Calculated properties

Task: estimate the WC result for triclinic BiSbAs2O10 (No. 2) (+2% biaxial strain in (100), no Poisson relaxation).
Answer: computed band gap Eg 0.84 eV

Task: estimate the PBEsol result for tetragonal FeCo2Pt2 (No. 139).
Answer: electronic DOS in a window of about ±0.2 eV centered on the Fermi energy 0.923 states/eV per atom, electron spin polarization in an energy window around EF -54.06 % and highest spin magnetic moment among all atomic sites 2.754 Bohr magnetons

Task: estimate the LDA result for cubic bismuth monotelluride (No. 216).
Answer: electronic DOS in a window of about ±0.2 eV centered on the Fermi energy 0.824 states/eV per atom and Fermi velocity averaged over the Fermi surface 6.288 10⁵ m/s

Task: estimate the LDA result for KLaTi2O6 (P4/mmm) (+2% biaxial strain in the (001) plane) (remark: doubtful).
Answer: orientationally averaged effective hole mass (harmonic average) 1.171 m_0

Task: estimate the PBEsol result for ZrTa (P-3m1).
Answer: ΔEf 0.25 eV per atom

Q: What does PBE give for orthorhombic NbPt2Si3 (No. 26)?
A: The electronic DOS in a window of about ±0.4 eV centered on the Fermi energy is 0.298 states/eV per atom.

Task: estimate the PBEsol result for tetragonal Al2AsSb (No. 115).
Answer: mean atomic volume 25.9 Å³/atom

Task: estimate the PBE result for tetragonal Sr2MoO4 (No. 139) (lattice fixed to that of Sr2MnO4).
Answer: electronic DOS in a window of about ±0.4 eV centered on the Fermi energy 0.288 states/eV per atom

Task: estimate the PBEsol result for Si4Ge2CSn (P3m1) (P3m1 order with 31% unlike pairs).
Answer: electronic DOS in a window of about ±0.4 eV centered on the Fermi energy 0.182 states/eV per atom

Task: estimate the r2SCAN result for ZnGaAlO4 (Imma) (+4.5% biaxial strain in the (100) plane, other dimensions held).
Answer: energy relative to the unstrained structure 55.72 meV atom⁻¹ and mean biaxial stress (tension positive) 18.27 GPa

Q: What does GFN1-xTB (tight binding) give for orthorhombic Mo3ReS8 (No. 25) (uniaxially strained by +0.5% along [001]) (remark: doubtful: it relaxed to a cell whose proportions differ from the given one's by over 8%)?
A: The mean atomic volume is 17.8 Å³/atom.

Q: What does LDA give for Au3CuSn4 (P2/m) (-3% uniaxial strain along [001])?
A: The mean atomic volume is 20.8 Å³/atom.

Q: What does PBEsol give for monoclinic MgZnW2O8 (No. 3) (uniaxially strained by -1% along [001])?
A: The maximum first-shell bond length around magnesium is 2.146 Å and the ⟨ε⊥⟩ is 0.326 %.

Q: What does AM05 give for HfTi5N6 (P-6m2)?
A: The electronic DOS in a window of about ±0.4 eV centered on the Fermi energy is 0.368 states/eV per atom.

Task: estimate the SCAN result for Hf2SiN4 (Fd-3m) (+3% biaxial strain in the (111) plane, other dimensions held).
Answer: computed band gap Eg 0.00 eV

Task: estimate the GLLB-SC result for CdHgZnS3 (Imm2) (+6.75% shear strain between [001] and [100]).
Answer: computed band gap Eg 1.68 eV

Q: What does PBE+D3 give for chalcopyrite magnesium silicon phosphide (+3% biaxial strain in (001), no Poisson relaxation)?
A: The orientationally averaged effective hole mass (harmonic average) is 0.312 m_0.

Task: estimate the PBE result for PtPb4 (Ccce).
Answer: electronic DOS in a window of about ±0.4 eV centered on the Fermi energy 0.460 states/eV per atom and highest Γ-point phonon frequency of the simulation cell 111.3 cm-1

Task: estimate the PW91 result for cubic scandium arsenide (No. 225) (lattice fixed to that of ScS).
Answer: electronic DOS in a window of about ±0.2 eV centered on the Fermi energy 0.128 states/eV per atom

Q: What does MACE-MPA-0 (machine-learned potential) give for cubic Ta3Ni2Si (No. 227)?
A: The mean atomic volume is 14.6 Å³/atom.

Q: What does PBEsol give for rhombohedral CeGa3B3 (No. 160)?
A: The density ρ is 5.356 g/cm^3, the avg. NN distance rNN is 1.970 Å, the length of lattice vector a is 7.434 Å, the length of lattice vector c is 7.417 Å and the mean bond length between the Ce site and its 3 nearest neighbours is 2.770 Å.

Experiment gives MnTe (hexagonal NiAs type, P63/mmc) an ordered moment of 4.8 μB (for Mn, neutron diffraction).
Q: What does PBE give for tetragonal manganese telluride (No. 119)?
A: The highest spin magnetic moment among all atomic sites is 4.011 Bohr magnetons.

Q: What does PBE+D3 give for tetragonal RbInH4 (No. 119)?
A: The electron band mass is 0.41 m_0.

Q: What does PBE give for rhombohedral Cu3Zn2 (No. 166) (biaxially strained by +3% in the (0001) plane)?
A: The mean atomic volume is 13.4 Å³/atom.